* full-Heusler AlFeCo2, +1.5% uniaxial strain along [111], other dimensions held: HSE06 electronic DOS in a window of about ±0.2 eV centered on the Fermi energy 0.508 states/eV per atom, spin polarization near E_F -46.39 %, largest on-site spin moment 3.186 Bohr magnetons, elastic strain energy 2.010 meV atom⁻¹, axial stress under uniaxial loading (tensile positive) 4.077 GPa [observed: CoFe0.5Al0.5 (Pm-3m): ordered moment = 2.68 μB (film, 10 nm, for Fe, 300 K, XMCD sum rules)]
* CuV2CS2 [P3m1, #156]: PBEsol+DMFT maximum dynamically screened moment of a d shell in the paramagnetic state 0.242 Bohr magnetons, largest equal-time local magnetic moment of any d shell 1.802 Bohr magnetons, quasiparticle mass enhancement 1.227
* NbWTi2C4 [R3m]: PBEsol (remark: without LO-TO splitting) highest Γ-point phonon frequency 704 1/cm
* Y3PS2 [P-3m1]: r2SCAN+D3(BJ) mean atomic volume 21.4 Å³/atom
* ordered Si0.5Sn0.5 [P-6m2, #187]: r2SCAN a 4.231 Å, cell parameter along the c axis 6.994 Å, mass density 4.496 g/cm³, mean NN distance 2.485 Å
* thorium nitride fluoride [R-3m, #166]: DD-RSH-CAM theoretical direct gap E_g,dir 4.225 eV [observed: band gap = 3.0 eV (approximate experimental value)]
* MoHf2 [P-3m1, #164]: HSE06 electronic DOS in a window of about ±0.2 eV centered on the Fermi energy 0.826 states/eV per atom, G_Hill 44.15 GPa, VRH-averaged elastic modulus E 120.0 GPa, elastic stiffness c11 212.1 GPa, elastic stiffness c12 141.8 GPa, elastic stiffness c13 86.95 GPa
* AlPd2Pt [P4/mmm, #123]: PET-MAD-S 1.6 (machine-learned potential) G_Hill 74.30 GPa, VRH-averaged elastic modulus E 196.0 GPa, elastic stiffness c11 238.0 GPa, elastic stiffness c12 164.4 GPa, elastic stiffness c13 138.5 GPa, elastic stiffness c33 265.9 GPa
* TlHBr [Immm]: PBEsol formation energy from the elements -0.57 eV per atom
* B4AlN2As3 [R3m]: PET-OMAD-S (machine-learned potential) (remark: without LO-TO splitting) highest Γ-point phonon frequency 1056 1/cm
* In2SrP2 [P63/mmc, #194]: r2SCAN theoretical band gap 0.73 eV
* Be3HgS3Se [R3m]: PBEsol mean atomic volume 17.1 Å³/atom